r²SCAN+rVV10 run on CrAlLaS4 in #82 finished: ΔEf = -1.60 eV atom⁻¹
r²SCAN run on Si3CON2 in #26 finished: rigidity modulus = 108 GPa, Young's modulus = 261 GPa
GGA-PBE run on CuTi2 in #139 finished: ΔEf = -0.13 eV atom⁻¹; vs measured: formation enthalpy = -24.6 kJ/mol (calorimetry)
DD-r²SCANH with spin-orbit coupling run on Cu3CsS2 in #164 finished: offset of the lowest direct gap above the band gap computed with DD-r²SCANH = 0.31 eV
r²SCAN run on OsCoAs4 in #10 finished: ΔEf = -0.26 eV atom⁻¹
HSE run on TaRhO4 in #74 finished: calculated minimum direct band gap = 2.19 eV
r²SCAN run on VNbO5 in #2 finished: magnetization M = 0.00 μ_B/atom
r²SCAN run on HgCu5S4 in #5 finished: average volume per atom = 17.3 Å^3/atom
r²SCAN run on OsSc in #221 finished: average volume per atom = 16.5 Å^3/atom
HSE run on SrTiB2O6 in #167 finished: calculated minimum direct band gap = 4.96 eV
r²SCAN run on CuAg2F6 in #14 finished: ΔEf = -1.49 eV atom⁻¹
r²SCAN run on MnNa2Te2 in #156 finished: mass per unit volume = 3.96 g/cm³, crystal binding energy relative to isolated atoms = 2.84 eV atom⁻¹